First-principles data

formula	symmetry	system	functional	remark	result	measured
NaCl-type zinc sulphide	-	-2.4% isotropic strain within the (001) plane	DFT (PBEsol)	-	density of states within about 0.2 eV of the Fermi energy 0.176 states/eV per atom; ⟨vF⟩ 4.030 10⁵ m/s; strain energy per atom 10.74 meV atom⁻¹; average of the two in-plane principal stresses (tension taken as positive) -4.623 GPa	-
Sc3AlO	Pm-3m	-1.5% biaxial strain in the (111) plane	r2SCAN meta-GGA	-	density of states within about 0.2 eV of the Fermi energy 0.636 states/eV per atom; strain energy per atom 5.850 meV atom⁻¹; average of the two in-plane principal stresses (tension taken as positive) -3.662 GPa	-
Fe2AlB2	Cmmm	+5.4% shear strain between [100] and [001]	DFT (PBEsol)	-	density of states within about 0.2 eV of the Fermi energy 0.513 states/eV per atom; DOS spin polarization near EF -11.30 %; maximum site-projected spin moment 1.203 Bohr magnetons; strain energy per atom 15.19 meV atom⁻¹; shear component of the stress tensor 10.11 GPa	Fe2AlB2 (Cmmm): ordered moment = 1.3 μB (for Fe, at 8 K, by neutron diffraction, on a powder)
CaInSn	P63/mmc	at 0.5 GPa	r2SCAN+SOC	doubtful	density of states within about 0.2 eV of the Fermi energy 0.314 states/eV per atom	-
Ni3Pd3Pt2	#160	constrained to the Fe3Pt2Ni3 lattice	DFT (PBEsol)	-	density of states within about 0.2 eV of the Fermi energy 1.503 states/eV per atom; DOS spin polarization near EF -46.09 %; maximum site-projected spin moment 0.760 Bohr magnetons	-
MoP2Sb2W	#8	-	DFT-LDA	-	density of states within about 0.2 eV of the Fermi energy 0.228 states/eV per atom	-
IrTi	#123	[110] axis strained by +1.6%, remaining dimensions unchanged	HSE06 hybrid DFT	-	density of states within about 0.2 eV of the Fermi energy 0.591 states/eV per atom; ⟨vF⟩ 5.633 10⁵ m/s; strain energy per atom 4.012 meV atom⁻¹; applied uniaxial stress (σ > 0 for tension) 5.332 GPa	-
dimolybdenum nitride (Mo2N)	#136	constrained to the V2N lattice	r2SCAN meta-GGA	-	density of states within about 0.2 eV of the Fermi energy 0.523 states/eV per atom	-
Ag2CuSiSe4	I-42m	-	DFT (PBEsol)	-	density of states within about 0.2 eV of the Fermi energy 0.603 states/eV per atom; G_VRH 11.89 GPa; isotropic Young's modulus in the Voigt–Reuss–Hill (VRH) scheme 33.70 GPa; C11 70.15 GPa; C12 60.18 GPa; C13 67.38 GPa	-
ZnPbTi4N2	P-6m2	+1.6% biaxial strain in the (0001) plane, other dimensions held	r2SCAN-L	-	density of states within about 0.2 eV of the Fermi energy 0.618 states/eV per atom	-
tin(II) sulfide (SnS)	#221	-	rSCAN	-	density of states within about 0.2 eV of the Fermi energy 0.470 states/eV per atom; ⟨vF⟩ 5.813 10⁵ m/s	-
NZr6	#162	-	OFR2	-	density of states within about 0.2 eV of the Fermi energy 0.860 states/eV per atom	-
ScOs2Ge2	I4/mmm	-	HSE06 hybrid DFT	-	density of states within about 0.2 eV of the Fermi energy 0.448 states/eV per atom	-
HHoS	#187	-	DFT (PBEsol)	-	density of states within about 0.2 eV of the Fermi energy 2.304 states/eV per atom; ⟨vF⟩ 0.345 10⁵ m/s; DOS spin polarization near EF -97.75 %; maximum site-projected spin moment 3.796 Bohr magnetons	-
NbB2	P6/mmm	on the lattice of WB2	DFT (PBEsol)	-	density of states within about 0.2 eV of the Fermi energy 0.330 states/eV per atom; ⟨vF⟩ 8.697 10⁵ m/s; G_VRH 238.0 GPa; isotropic Young's modulus in the Voigt–Reuss–Hill (VRH) scheme 585.5 GPa; C11 728.5 GPa; C12 148.0 GPa	unstrained NbB2 (P6/mmm): Young's modulus = 637 GPa (298 K)
Hg3La2Pt3	#38	-2.4% isotropic strain within the (001) plane	DFT (PBEsol)	-	density of states within about 0.2 eV of the Fermi energy 0.517 states/eV per atom; strain energy per atom 10.03 meV atom⁻¹; average of the two in-plane principal stresses (tension taken as positive) -3.098 GPa	-
Cu4IrTi	#216	-	mBEEF	-	density of states within about 0.2 eV of the Fermi energy 0.783 states/eV per atom	-
CrOSn2Ti5	#8	-	SOGGA	-	density of states within about 0.2 eV of the Fermi energy 0.865 states/eV per atom	-
HfSe6TiZr	#8	-	DFT-LDA	-	density of states within about 0.2 eV of the Fermi energy 0.139 states/eV per atom	-
AlPt3	#221	-1% isotropic strain within the (111) plane	DFT (PBEsol)	-	density of states within about 0.2 eV of the Fermi energy 0.640 states/eV per atom; ⟨vF⟩ 3.916 10⁵ m/s; strain energy per atom 4.981 meV atom⁻¹; average of the two in-plane principal stresses (tension taken as positive) -5.068 GPa	-
Br3Cl3Fr2Ni2	#166	constrained to the Fr2Pd2Br3Cl3 lattice	DFT (PBEsol)	-	density of states within about 0.2 eV of the Fermi energy 0.546 states/eV per atom; DOS spin polarization near EF -33.73 %; maximum site-projected spin moment 0.356 Bohr magnetons	-
AgCu8	#162	[1-100] axis strained by +1%, remaining dimensions unchanged	TM	doubtful: the k-mesh, or the interpolation on it, may be too coarse	density of states within about 0.2 eV of the Fermi energy 0.273 states/eV per atom	-
CoNi3Se4	#215	-1.5% isotropic strain within the (110) plane	BLYP	-	density of states within about 0.2 eV of the Fermi energy 0.766 states/eV per atom; DOS spin polarization near EF 32.59 %; maximum site-projected spin moment 1.001 Bohr magnetons	-
BaMoSe3	#194	at 1 GPa	MS1	-	density of states within about 0.2 eV of the Fermi energy 0.390 states/eV per atom; DOS spin polarization near EF 65.21 %; maximum site-projected spin moment 1.348 Bohr magnetons	-